NiCoFe (I4mm) was studied in MACE-MPA-0 (machine-learned potential), where its elastic stiffness c44 equals 106.4 GPa, its polycrystalline Poisson's ratio ν (Hill average) equals 0.317, its polycrystalline longitudinal elastic wave velocity v_l equals 5.619 km/s, its speed of sound (shear waves, polycrystal) equals 2.906 km/s and its Debye temperature Θ_D from the average sound velocity equals 431.9 K. As measured, NiCoFe (alloy, Fm-3m) has a Poisson's ratio of 0.34 (isotropic average from single-crystal sound velocities).

InAl2PAs2 (Imm2) was studied in HSE06@PBE, where its computed min. direct gap equals 1.814 eV.

GeSiO4 (Cmmm) (+1.6% biaxial strain in the (001) plane, other dimensions held) was studied in GGA-PBE, where its min. optical phonon freq. at Γ (imag. as negative) equals 191.3 1/cm.

Within HSE06@PBE, GaInO3 (R-3) ((0001)-plane biaxial strain: +2.4%) is found to have a computed min. direct gap of 2.764 eV. In the lab, unstrained GaInO3 (β-Ga2O3 type, C2/m) shows a band gap of 3.3 eV (approximate).

Within r²SCAN, B2 IrAl (Pm-3m) is found to have a V/N of 13.4 Å³/atom.

Al2Ga3N5 (I-4m2) (ε_[100] = -1%, uniaxial) was studied in GGA-PBE, where its strain energy per atom equals 1.159 meV/atom and its σ_uniaxial (tensile > 0) equals -2.889 GPa.

zinc-blende beryllium selenide (under uniaxial strain of +2% in the [110] direction, other dimensions fixed) was studied in GW (G0W0 from PBEsol), where its computed min. direct gap equals 5.480 eV. Measurements on unstrained BeSe (zincblende, F-43m) find a smallest direct gap of 5.5 eV (direct gap at zone centre).

Within GGA-PBE, CaNi4Al8 (I4/mmm) is found to have a magnetization M of 0.00 Bohr magnetons per atom.

Within LDA, wurtzite mercury(II) selenide is found to have an incompressibility of 57 GPa. In experiments on HgSe (zincblende, F-43m), the bulk modulus is 51.7 GPa.

Within MACE-MPA-0 (machine-learned potential), Nb2LiRbS6 (R32) is found to have a min. optical phonon freq. at Γ (imag. as negative) of -142.9 1/cm.

Within LDA, Nb8C3N5 (Amm2) (under uniaxial strain of +2.25% in the [010] direction, other dimensions fixed) is found to have an average DOS within approximately ±0.4 eV of the Fermi level of 0.434 states/eV per atom.

GeCO4 (P2) was studied in GGA-PBE (remark: doubtful: it includes the strain energy of another functional's geometry), where its enthalpy of formation equals -1.14 eV atom⁻¹.

half-Heusler CoZrSb (F-43m) was studied in TASK, where its CBM effective mass equals 1.82 m_e.

Within GFN1-xTB (tight binding), a sheet of NbS2 (+3% uniaxial strain in its plane, at right angles to a shortest lattice vector, other dimensions held) is found to have an average DOS within approximately ±0.2 eV of the Fermi level of 1.509 states/eV per atom, a strain energy per atom of 5.302 meV/atom and a uniaxial stress as force per unit width (positive for tension) of 1.649 N/m.

MoW3 (P2/m) (ε_[100] = +0.75%, uniaxial) was studied in EAM (force field), where its V/N equals 15.9 Å³/atom.

LaBiAl2O6 (R32) was studied in LDA, where its orientationally averaged effective hole mass (harmonic average) equals 1.647 m_e.

Within GGA-PBEsol, Zn3HgMg2S6 (P3m1) is found to have an enthalpy of formation of -0.90 eV atom⁻¹.

Within PBE+D3(BJ), AgO4I (I-42m) ((001)-plane biaxial strain: -1%) is found to have a unit-cell parameter a of 5.157 Å, a cell parameter along the c axis of 7.206 Å, a theoretical density of 5.177 g/cm³, a mean nearest-neighbour distance of 1.907 Å, a shortest center-to-vertex distance in the I coordination polyhedron of 1.808 Å and a longest I bond length in the first coordination shell of 1.808 Å. As measured, unstrained AgO4I (I41/a) has a density of 5.57 g/cm³.

KAsTe2 (P4/mbm) was studied in GGA-PBEsol, where its V/N equals 31.5 Å³/atom.

Ti2NbHfO8 (Cmm2) (at 5 GPa) was studied in optB88-vdW (remark: doubtful), where its average DOS within approximately ±0.4 eV of the Fermi level equals 0.344 states/eV per atom and its near-E_F spin polarization equals 35.15 %.

GaInAsSb (Pm) was studied in r²SCAN, where its enthalpy of formation equals -0.27 eV atom⁻¹.

SnSi2 (Imm2) (+1.12% shear deformation between [010] and [001]) was studied in GGA-PBE (remark: doubtful: the gap is so narrow that the bands may be inverted), where its CBM effective mass equals 0.23 m_e.

Within RPBE, zinc-blende AlP (F-43m) is found to have an enthalpy of formation of -0.63 eV atom⁻¹. In the lab, it shows a formation enthalpy of -166.5 kJ/mol (single crystal, 298 K).

CdAs (Fm-3m) was studied in PET-OMAD-S (machine-learned potential), where its relative energy E_rel (reference: Pbca structure) equals 184.5 meV/atom.

LuYO3 (R32) ((11-20)-plane biaxial strain: -2%) was studied in GGA-PBE, where its CBM effective mass equals 0.44 m_e.

Within r²SCAN, GaAlCaSe4 (I-4) is found to have an enthalpy of formation of -1.24 eV atom⁻¹.

Within MACE-MPA-0 (machine-learned potential), Ni3Ru2Ta2Si8 (R3m) (+1.5% biaxial strain parallel to (0001), zero out-of-plane strain) is found to have a strain energy per atom of 6.438 meV/atom and an average in-plane stress (tensile positive) of 4.404 GPa.

VTiI6 (P-31m) was studied in PBE+D3(BJ), where its computed energy gap equals 0.00 eV.

Within GGA-PBEsol, ZrCo2Si2 (I4/mmm) is found to have an average DOS within approximately ±0.2 eV of the Fermi level of 0.507 states/eV per atom.

Within GGA-PBEsol, BaSrTa2O6 (Amm2) (remark: doubtful) is found to have a DOS at E_F of 0.254 states/eV per atom.

Within optB88-vdW, InAuNCl (R3m) is found to have a V/N of 18.3 Å³/atom.

Within GGA-PBEsol, niobium(III) nitride (NbN) (I4_1md) is found to have a V/N of 10.7 Å³/atom. When NbN (Fm-3m) is measured, the volume is 10.57 Å³/atom (diffraction).